Simulation summary

Task: estimate the HSE06+D3 result for CF4 phase II (at 1 GPa) (remark: doubtful: two programs disagree under rVV10).
Answer: lattice constant a 8.295 Å, lattice constant b 4.150 Å, lattice constant c 8.068 Å and change in volume -9.546 %
In the lab, CF4 (C2/c) shows a = 8.435, b = 4.32, c = 8.48 Å (diffraction, on the paper's own axes).

Task: estimate the r²SCAN result for D022 NbNi3 (+1.5% biaxial strain in the (001) plane, other dimensions held).
Answer: mean distance to the nearest neighbour 2.587 Å, shortest distance from Ni to its first shell of neighbours 2.587 Å and longest distance from Ni to its first shell of neighbours 2.605 Å

Task: estimate the rev-vdW-DF2 result for Pt2NiSi3 [No. 160].
Answer: density of states within about 0.2 eV of the Fermi level 0.391 states/eV per atom

Q: What does r²SCAN give for TiCuPtAl [No. 216]?
A: The volume is 14.3 Å³/atom.

Q: What does HISS give for CsKReBr6 [No. 216] (remark: not the ground state)?
A: The calculated band gap is 3.42 eV.

Q: What does OFR2 give for SrPbMo2O8 [I-4] (-0.8% uniaxial strain along [001])?
A: The energy relative to the unstrained cell is 0.258 meV/atom and the uniaxial stress, positive in tension is -0.600 GPa.

Q: What does r²SCAN give for Ba2Ca2Sb2Se [No. 139]?
A: The formation energy is -1.52 eV/atom.

Task: estimate the GGA-PBEsol result for CuAu-I-type PtMn.
Answer: lattice constant a 2.742 Å, lattice constant c 3.698 Å, density 14.94 g/cm³, mean distance to the nearest neighbour 2.679 Å, shortest distance from Mn to its first shell of neighbours 2.679 Å and longest distance from Mn to its first shell of neighbours 2.742 Å
As measured, it has a = 2.827, c = 3.669 Å (diffraction).

Task: estimate the WC result for Ta4WCr3N4 [No. 38].
Answer: density of states within about 0.4 eV of the Fermi level 0.339 states/eV per atom

Q: What does HSE give for Sr2CdO3 [I4/mmm]?
A: The volume is 15.9 Å³/atom.

Q: What does optPBE-vdW give for Zr2WAl [P4/mmm]?
A: The volume is 19.4 Å³/atom.

Task: estimate the SCAN result for NaIn2Br3 [No. 15] (C2 order with 56% unlike pairs).
Answer: calculated band gap 2.12 eV

Q: What does evGW@r2SCAN give for Zn2SnSe4 [No. 82]?
A: The calculated smallest direct gap is 2.257 eV.

Task: estimate the r²SCAN result for AlS [No. 58].
Answer: bulk modulus 39 GPa

Q: What does vdW-DF3-opt1 give for Sr2Pd4As3 [No. 119]?
A: The formation energy is -0.81 eV/atom.

Task: estimate the r²SCAN result for CoNiGa2 [P4/mmm] (P4/mmm order with 11% unlike pairs).
Answer: formation energy -0.27 eV/atom